tetragonal Nb2Ga [I4/mmm, no. 139] / PET-MAD-S 1.6 (machine-learned potential) / atomic volume: 17.3 A^3/atom
alpha-As / DFT (LDA) / atomic volume: 20.5 A^3/atom [measured: volume = 21.30 Å³/atom (4 K, diffraction)]
Cd3S2Se [P-4m2] / GLLB-SC / mh* (harmonic average over directions): 0.391 m₀
monoclinic InAl4BAs6 [Cm, no. 8] / DFT-PBEsol / calculated band-gap energy: 0.21 eV
monoclinic CaGe2O5, (100) biaxial strain, ε = +1.2% / DFT (r2SCAN) / cell length a: 6.559 angstrom / b: 8.915 angstrom / cell parameter along the c axis: 6.979 angstrom / mass per unit volume: 4.719 g/cc / nearest-neighbor distance averaged over all atoms: 1.852 angstrom / minimum first-shell coordination distance d_min of O: 1.762 angstrom [measured: unstrained CaGe2O5 (phase not stated): density = 4.86 g/cm³]
monoclinic KRuO3 [P21/m, no. 11] / DFT-PBEsol / magnetization M: 0.16 μ_B/atom
RuCo3GeSi3 [R3], -3% biaxial strain in the (0001) plane, other dimensions held / AM05 / calculated band-gap energy: 0.00 eV
trigonal HfWSe4 [P-3m1, no. 164] / rVV10 / calculated band-gap energy: 0.00 eV
trigonal ordered Mg0.125Cd0.875S0.5Se0.5 [P3m1, no. 156] / PET-OMat-S (machine-learned potential) / atomic volume: 27.6 A^3/atom
monoclinic Ta5Ag [C2/m, no. 12] / hybrid DFT (HSE06) / average DOS within approximately ±0.2 eV of the Fermi level: 0.612 states/eV per atom
FeGa2 [P4/mmm] / SCAN (remark: not the ground state; doubtful) / average DOS within approximately ±0.2 eV of the Fermi level: 0.657 states/eV per atom / ⟨vF⟩: 4.231 10⁵ m/s
trigonal Pt2In3 [P-3m1, no. 164], ε_[0001] = -4.5%, uniaxial / DFT (r2SCAN) / mean transverse normal strain: 1.688 %